| Compound | Space group | Functional | Remark | Average volume per atom [Å³/atom] | expt. |
|---|---|---|---|---|---|
| PtTeS4 | P-1 | rVV10 | - | 22.4 | - |
| TiMn2O6 | P-31m | MACE-MPA-0 (machine-learned potential) | not the ground state | 10.0 | - |
| Pd5Sn | Cmme | PBEsol | - | 15.3 | - |
| Ni2CoRu3Si4 | P2/m | MACE-MPA-0 (machine-learned potential) | - | 13.2 | - |
| ZrTi2Pt2NiGe3 | Cm | r2SCAN+rVV10 | - | 17.2 | - |
| CsCl-type VTc | - | r2SCAN | - | 13.6 | volume 13.84 Å³/atom (diffraction) |
| ordered Hf0.5Ti1.5CN | P4mm | r2SCAN | - | 10.5 | - |
| WNi2 | P6/mmm | PBEsol | - | 12.0 | - |
| CaZnSi2N4 | I-4 | PBEsol | - | 11.2 | - |
| MgCd2SSe2 | Cmc21 | HSE06 | - | 26.8 | - |
| In3Al2Ga2P2As5 | Cm | r2SCAN | - | 24.4 | - |
| Li3PSe4 | Pmn21 | PBEsol | - | 22.6 | - |